DFT results

Q: What does PBEsol give for O9 Pb1 Si4 (C2) (remark: doubtful)?
A: The mean electron effective mass is 1.42 m_e.

Task: estimate the PBEsol result for Hg3 Pt3 Sc2 Zr1 (Amm2).
Answer: density of states within about 0.2 eV of the Fermi level 0.721 states/eV per atom

Q: What does rev-vdW-DF2 give for S2 Se4 Sn3 Te2 Ti1 (P3m1)?
A: The density of states within about 0.4 eV of the Fermi level is 0.515 states/eV per atom.

Q: What does r²SCAN give for ordered KGeBr2I0.5Cl0.5 (Pm)?
A: The mean distance from the Br site to its first shell of neighbours is 2.500 Å.

Q: What does HSEsol give for Co1 Pd1 (Pnma)?
A: The density of states within about 0.2 eV of the Fermi level is 0.320 states/eV per atom, the spin polarisation near the Fermi level is -44.94 % and the largest spin moment on one atom is 2.410 μB.
Experiment gives Co1 Pd1 (phase not stated) an ordered moment of 2 μB (for Co, neutron diffraction).

Task: estimate the HSE06 result for cadmium diarsenide (I4_122) (biaxial ε_∥ = -1%, (110) plane).
Answer: calculated smallest direct gap 1.570 eV, median energy of the optical transitions 3.933 eV, energy relative to the unstrained cell 1.917 meV/atom and mean in-plane stress, positive in tension -1.089 GPa

Task: estimate the vdW-DF-cx result for C4H6N6O3 (C2/c).
Answer: calculated band gap 2.2 eV

Task: estimate the HSE06 result for Heusler Co2FeSi.
Answer: elastic constant C44 157.8 GPa, largest spin moment on one atom 3.312 μB, Poisson's ratio (Hill average) 0.256, longitudinal speed of sound in a polycrystal 7.163 km/s, transverse speed of sound in a polycrystal 4.103 km/s and elastic Debye temperature 609.0 K
In the lab, Co2FeSi (Fm-3m) shows an ordered moment of 2.6 μB (L2_1 full Heusler, for Fe, 300 K, XMCD at L2).

Q: What does GLLB-SC give for SnGeSSe (Pm) (+1.5% shear strain between [100] and [001])?
A: The mean electron effective mass is 0.31 m_e.

Task: estimate the LDA result for Ba1 Fe2 La1 O6 (P4/mmm).
Answer: net magnetic moment 0.7 μB/atom

Q: What does PBEsol give for TlS (I4/mcm) (on the lattice of TlSe)?
A: The calculated band gap is 0.7 eV.
In experiments on unstrained TlS (I4/mcm), the band gap is 0.9 eV.

Q: What does WC give for ordered AgAl0.25Ga0.75Te2 (C2) (remark: doubtful: it includes the strain energy of another functional's geometry)?
A: The formation energy is -0.2 eV/atom.

Q: What does mBEEF give for Al4 Co3 Cu1 (P2/m) (+3.6% uniaxial strain parallel to [001])?
A: The density of states within about 0.2 eV of the Fermi level is 0.468 states/eV per atom, the energy relative to the unstrained cell is 11.36 meV/atom and the uniaxial stress, positive in tension is 8.659 GPa.

Task: estimate the PBEsol result for Ag2 Co1 Y3 (P4/mmm).
Answer: formation energy -0.3 eV/atom

Q: What does PET-OMat-S (machine-learned potential) give for RbTlZn2As2 (P-3m1) (remark: without LO-TO splitting)?
A: The highest zone-center phonon frequency is 224 cm-1.

Task: estimate the r2SCAN+D3(BJ) result for C18H10Se2 (P2_1/c).
Answer: hole mass (harmonic mean over directions) 1.182 m_e